First-principles data

| crystal | symmetry | case | method | remark | result | observed |
|---|---|---|---|---|---|---|
| [Ru(NH$_3$)$_4$(OH)(H$_2$O)]⁺ in aqueous solution | - | octahedral, singlet | ωB97M-V/SMD//B3LYP-D4 with no outer waters | - | lowest Wiberg bond order from Ru to ammonia 0.35; highest Wiberg bond order from Ru to ammonia 0.42; Ru-OH bond order (Wiberg) 0.34; Ru–O(H2O) WBI 0.22 | - |
| the reaction Zn(N(CH3)2)(C2H5)* → Zn(N(CH3)2)* + C2H5* on W(110) | - | - | harmonic transition-state theory on rev-vdW-DF2 | this method missed its lab check on barriers | log10 k$_{fwd}$ (s⁻¹) at 200 °C 8.5; log10 k$_{fwd}$ (s⁻¹) at 300 °C 9.0; log10 k$_{fwd}$ (s⁻¹) at 400 °C 9.3; log10 of the backward rate constant in site⁻¹ s⁻¹ at 300 °C and unit coverages 3.5; log10 of the reactive sticking probability at 300 °C 0.0 | - |
| OH-terminated amorphous SiO$_2$ (4.1 OH nm⁻²) | - | reaction O-H* + Ru(dmbd)(CO)3 → O-Ru(CO)3(dmbd·H)* (Ru(dmbd)(CO)3 = tricarbonyl(2,3-dimethylbutadiene)ruthenium) at a full inhibitor layer of butylphosphonic acid (bound by BuPO3H2 + OH* → PC4H10O3* + H2O; 3.4 per nm²), less one molecule per cell,, 1.45 nm² cell | rev-vdW-DF2//r2SCAN+rVV10 | not checked against measurements; one patch of a glass that a learned potential made; the slab has a lower form | reaction energy from the separated reactants to the adsorbed products 0.48 eV | - |
| O vacancy in amorphous In–Ga–Zn–O with a cation ratio In:Ga:Zn of 4:1:1 | - | 174-atom sample no. 6, Fermi level at the conduction band minimum, against ½O2 | HISS | a learned potential made the glass; not checked against measurements | combined formation (lowest) and long-range migration energy, E$_f$ + E$_b$, in the +2 charge state 3.65 eV | - |
| monoclinic HfO2 | P21/c | interstitial C, charge +1, spin 1/2, about C1 symmetry, nucleus: C with 2 O at 1.41 to 1.42 Å and 2 Hf at 2.32 to 2.39 Å, part of the defect and with the most spin | PBEsol on HSE06 geometries | - | ¹³C Fermi contact term a 87.3 MHz; b(¹³C) (where A∥ = a + 2b) 58.7 MHz; N↑ − N↓ in the atom's Voronoi cell 0.543 electrons | - |
| elementary step SiH$_3$I* → SiH$_3$* + I* on the Si-terminated (011) surface of PtSi (axes b < a < c) | - | - | rev-vdW-DF2 | - | Si-I bond length in the transition state (breaking bond) 2.71 Å; imaginary frequency of the transition state (magnitude, rigid slab) 125 cm^-1; net charge on the adsorbate at the saddle point (Bader partitioning) 0.05 e; ZPE correction to E$_a$,fwd -0.03 eV | - |
| amorphous InGaZnO4 of low density (5.53 g/cm³) | - | Ga atom (bonded to 4 O; 3.00 Å from the defect) at interstitial H (charge +1; as a hydroxyl; nearest metals In at 2.6 Å, Zn at 2.7 Å, In at 2.8 Å, Ga at 3.0 Å and In at 3.1 Å) | r2SCAN | such values missed their lab check; a learned potential made the glass | C_Q(⁷¹Ga) -13.5 MHz; EFG asymmetry parameter η 0.37 | - |
| tetragonal (P42/nmc) ZrO2 with Mg on 6.25% of the cation sites and compensating vacancies on 3.12% of the O sites | - | clamped to the polar phase's (111) plane at -2% biaxial strain, in its own lowest orientation, one quasi-random Zr30Mg2O62 cell | r2SCAN+rVV10 | not checked against measurements | min(a$_{pc}$, b$_{pc}$, c$_{pc}$) 5.071 Å; intermediate pseudocubic lattice parameter 5.080 Å; largest pseudocubic lattice parameter 5.142 Å | - |
| Ru2Al3 | I4/mmm | - | PBEsol | not checked against measurements | total Fermi surface area, summed over both spins 18.3 Å⁻²; mean Fermi velocity v$_F$ 6.36 ×10⁵ m/s; density of states at the Fermi level 0.253 states/(eV atom) | - |
| Pd adatom on free-standing 1H-WSe$_2$ monolayer with a W monovacancy | - | - | rev-vdW-DF2 on r2SCAN+rVV10 geometries | not checked against measurements; leaving the opening costs more | through-layer migration barrier for an atom landing on the upper face, relative to its landing site 0.04 eV; energy barrier for penetration through the sheet from below, measured from the landing site 0.05 eV | - |
| AsIn | #216 | C substituting for In at the (111) coherent twin boundary, a rotation twin, charge +1 | r2SCAN | - | Bader charge on C at the site closest to the fault plane -0.80 e; nearest-neighbour distance of C at the site closest to the fault plane 2.113 Å; Bader charge on C in the bulk-like region far from the fault -0.80 e; shortest bond length of C in the bulk-like region away from the fault 2.112 Å | - |
| β-Si3N4 | P63/m | C on N's site next to interstitial O, charge +2, C1 symmetry, local vibrational mode: the highest of 2, shared by the defect's O and C | RPBE at r2SCAN's lattice | - | ν$_{harm}$ 1190 cm^-1 | - |
| electron-induced dipolar dissociation of gaseous SnHF into H⁻ and SnF⁺ | - | - | CCSD(T)//ωB97X-D3(BJ) | not checked against measurements | thermochemical threshold at 0 K 9.08 eV | - |
| yttrium and fluorine co-doped monoclinic ZrO$_2$ (P21/c) with cation-site and anion-site dopant fractions of 3.12% and 1.56% respectively | - | stress-free, one quasi-random Zr31YO63F cell | HSE06 on r2SCAN+rVV10 geometries | not checked against measurements | HOMO offset relative to the polar orthorhombic Pca2_1 phase, with levels aligned at the anions 0.00 eV; ΔE$_C$ relative to the polar Pca21 phase (aligned at the anions) -0.28 eV | - |
| the gas-phase silylation WF6 + Si2Cl6 → W(SiCl3)F5 + SiCl3F | - | - | ωB97M-V//ωB97X-D3(BJ) | not checked against measurements | 298 K reaction enthalpy 19.0 kJ/mol; Δ$_r$G(100 °C, 1 bar) 7.4 kJ/mol; Δ$_r$G(200 °C, 1 bar) 4.4 kJ/mol; Δ$_r$G(300 °C, 1 bar) 1.6 kJ/mol; Δ$_r$G(400 °C, 1 bar) -1.3 kJ/mol | - |
| zinc-blende GaAs | F-43m | interstitial H, charge 0, spin 1/2, about C3v symmetry, nucleus: As with 4 Ga at 2.43 to 2.46 Å, 3.63 Å from the atom with the most spin, mean of 3 alike | r2SCAN on HSE06 geometries | this charge is never the stable one; the isotropic part lacks core polarization; in a test radical the isotropic part was over 25% off the all-electron value | isotropic hyperfine coupling to arsenic-75 55.9 MHz; ⁷⁵As anisotropic hyperfine constant b (A∥ = a + 2b) -1.18 MHz | - |
| bare RuAl (110) substrate | - | C atom (bonded to 2 H, N and C; one of 2 alike) of intact adsorbed HNEt2, coverage 1.00 per nm² | r2SCAN+rVV10 | - | min. C-H bond distance 1.09 Å; longest C–H bond 1.10 Å; d_C-N 1.49 Å; C–C bond length 1.51 Å; vertical offset Δz from the highest non-H atom of the pre-adsorption surface 3.2 Å | - |
| native oxide of molybdenum, modeled as amorphous MoO$_3$ with 4.1 OH per nm² | - | MoF6 adsorbed, 1.46 nm² cell | optB88-vdW//r2SCAN+rVV10 | not checked against measurements; one patch of a glass that a learned potential made | molecular adsorption energy (negative if bound) -0.34 eV | - |
| reaction Mo(PhEt)2* + O* → Mo(PhEt)* + cyclo[C(CH2CH3)(O)CHCHCHCHCH]* on Mo(110) precovered with 4.6 O per nm² | - | 1.75 nm² cell, PhEt: ethylbenzene | r2SCAN+rVV10//rev-vdW-DF2 | the same calculation in rev-vdW-DF2 missed its lab check on clean surfaces' barriers; the clean surface's value is doubtful; only an estimate, as no saddle converged; the clean surface's cell may differ in width; it binds differently on the clean surface | TS energy shift, covered minus clean surface, gas-referenced 0.33 eV | - |
| clean Ru(0001) vs. SiOCH modelled as methylated a-SiO$_2$ with 2.8 Si-CH$_3$/nm² and 1.4 OH/nm² | - | initial uptake of bis(ethylcyclopentadienyl)ruthenium after the inhibitor benzotriazole (100 Pa; a layer with a one-molecule gap in each cell wherever it stays), precursor at 10 Pa | transition-state theory on rev-vdW-DF2//r2SCAN+rVV10 (no better than guessing on published processes) | this method missed its lab check on sticking probabilities; first steps on ideal surfaces, not a film's selectivity; one patch of a glass that a learned potential made; the limits are for a further step that takes 1 s or no time; the slab may have a lower form; this approach missed its lab check on selectivity; uptake on Ru(0001) may be too high; uptake on SiOCH may be too high | lower limit of log10 of the uptake-rate ratio Ru(0001)/SiOCH at 150 °C 19.1; maximum log10 ratio of uptake rates, Ru(0001) over SiOCH, at 150 °C (upper bound) 22.0 | - |
| MgAl2O4 spinel | Fd-3m | As on Mg's site, with the pure elements as reservoirs | HSE06 | not checked against measurements | formation energy with the Fermi level at midgap 6.75 eV; stable charge state q at midgap E$_F$ 1 e; E$_f$(q = +3, E$_F$ = E$_{VBM}$) -2.74 eV; E$_f$(q = +1, E$_F$ = E$_{VBM}$) 3.16 eV; E$_f$(q = 0, E$_F$ = E$_{VBM}$) 7.80 eV; E$_f$(q = -1, E$_F$ = E$_{VBM}$) 13.38 eV | - |
| Ir | #225 | free-standing (110) nanofilm (thickness 1.09 nm), 8 atomic layers | r2SCAN | this method missed its lab check on elements' work functions; magnetic here, unlike the bulk, perhaps spuriously | Φ 4.78 eV | - |
| the gas-phase dissociative ionization e⁻ + HfH3(SH) → HfH3 + SH⁺ + 2 e⁻ | - | - | r2SCAN-D4//ωB97X-D3(BJ) | not checked against measurements | thermochemical threshold at 0 K 14.66 eV | - |
| B$_4$V$_3$ | #71 | axes a < b < c | r2SCAN | - | unit cell dimension a 2.967 Å; b 3.025 Å; unit cell dimension c 13.152 Å | a = 2.986, b = 3.03, c = 13.18 Å (diffraction, on the paper's own axes) |
| gas-phase reaction SnCl3(NHiPr) → SnCl3(NH2) + propene | - | - | transition-state theory on PBE0-D3(BJ) | not checked against measurements | base-10 logarithm of the high-pressure limiting rate constant (in s⁻¹) at 200 °C -15.6; base-10 logarithm of the high-pressure limiting rate constant (in s⁻¹) at 300 °C -10.5; base-10 logarithm of the high-pressure limiting rate constant (in s⁻¹) at 400 °C -6.9 | - |
| interstitially incorporated H close to where the HfO$_2$/SiO$_2$ stack meets a strained Si$_{0.5}$Ge$_{0.5}$(001) layer pseudomorphic to Si | - | 6.7 Å into the Si0.5Ge0.5 from interface 1, the upper (001) face of Si0.5Ge0.5 against SiO2, bonded to 1 Ge + 1 Si at charge +1, bonded to 1 Si at charge -1 | TASK | one site in one model; a metastable level in HSE06; includes a wider rearrangement of the stack; its depth differs with its charge; the same calculation in HSE06 missed its lab check | +1/0 trap level above the Si$_{0.5}$Ge$_{0.5}$ valence band edge 0.39 eV | - |
| aqueous [Cu(S2O3)(H2O)3] | - | square pyramidal, doublet, ligand bound by 1 S and 1 sulfuryl O; ligand, in any protonation state: thiosulfate | B3LYP-D4/C-PCM with no outer waters | - | bond length from Cu to the ligand's sulfuryl O 2.007 Å; r(Cu–S_lig) 2.324 Å; distance from Cu to the nearest coordinated water oxygen 2.032 Å; longest Cu–OH2 bond length 2.286 Å | - |
| amorphous In-Ga-Zn oxide (In:Ga:Zn = 1:2:1) | - | Zn atom (bonded to 4 O; 3.77 Å from the defect) at an O vacancy (charge 0; the missing O was bonded to 1 In, 1 Ga and 1 Zn; nearest metals Ga at 1.6 Å, Zn at 1.8 Å, In at 2.0 Å, Zn at 3.4 Å and Ga at 3.5 Å) | LAK on r2SCAN geometries | such values missed their lab check; a learned potential made the glass | ⁶⁷Zn C_Q 19.9 MHz | - |
| the reaction Ti(N(CH3)2)(NH3)* → Ti(N(CH3)2)(NH2)* + H* on N/Ti-terminated TiN(100) | - | - | RPBE//rev-vdW-DF2 | the barrier may be too low, as DFT didn't follow the whole path | activation barrier relative to the adsorbed reactant 0.40 eV | - |
| β-Ga$_2$O$_3$ | - | chromium dopant on a gallium site ($\mathrm{Cr_{Ga}}$), charge +2, spin 1/2, on the Ga site with 4 O at a mean 1.84 Å, about Cs symmetry, nucleus: Cr with 4 O at 1.67 to 1.71 Å, part of the defect and with the most spin | DD-PBE0 on HSE06 geometries | - | N↑ − N↓ in the atom's Voronoi cell 1.001 electrons | - |
| amorphous Ga-Zn oxide (Ga:Zn = 1:2) | - | Zn atom (bonded to 4 O; 3.27 Å from the defect) at interstitial H (charge +1; as a hydroxyl; nearest metals Zn at 2.5 Å, Zn at 2.5 Å, Zn at 2.7 Å, Zn at 2.9 Å and Zn at 3.2 Å) | LAK on r2SCAN geometries | such values missed their lab check; a learned potential made the glass; includes a lasting rearrangement of the glass | ⁶⁷Zn C_Q -32.5 MHz | - |
| interstitial H in amorphous In-Ga-Zn oxide (In:Ga:Zn = 3:1:1) | - | mean over samples | DD-PBE0 | a learned potential made the glass; not checked against measurements | (+1/-1) CTL below the CBM (minimum-energy site for each charge, hydridic H only at -1) -0.81 eV | - |